Calculated properties

With r²SCAN, we obtain for Ca2HfVO6 (#123) (remark: doubtful) a maximum local spin moment of 0.761 μB. With PBE+U, we obtain for BaCoV3O10 (P-1) a maximum local spin moment of 2.950 μB. With r²SCAN, we obtain for GeMn2O4 (Fd-3m) (remark: not the ground state) a maximum local spin moment of 4.215 μB. With HSE03, we obtain for a 2D sheet of MnTe (remark: not the ground state) a maximum local spin moment of 3.978 μB. Calculations on ThCo2Ge2 (#129) (spins alternating (110) planes) with GGA-PBEsol (remark: doubtful) yield a maximum local spin moment of 0.223 μB. Calculations on CsVO3 (Pbcm) with r²SCAN yield a maximum local spin moment of 0.000 μB. Experimentally, MgV2O4 (tetragonally distorted spinel, I-4m2) has an ordered moment of 0.47 μB (for V, neutron diffraction). Calculations on MgV2O4 (I41/a) with r²SCAN yield a maximum local spin moment of 1.860 μB. With r²SCAN, we obtain for Cr2SO6 (#136) a maximum local spin moment of 2.740 μB. With r²SCAN, we obtain for MnTaF6 (P42/mcm) a maximum local spin moment of 4.620 μB. Calculations on Li2Cr6AgO12 (#147) with PBE+U yield a maximum local spin moment of 2.740 μB. Calculations on cubic Rb2MnF6 (+0.8% biaxial strain in the (111) plane) with r²SCAN yield a maximum local spin moment of 2.788 μB. With GGA-PBE, we obtain for IrMn (#123) (remark: doubtful) a maximum local spin moment of 1.175 μB.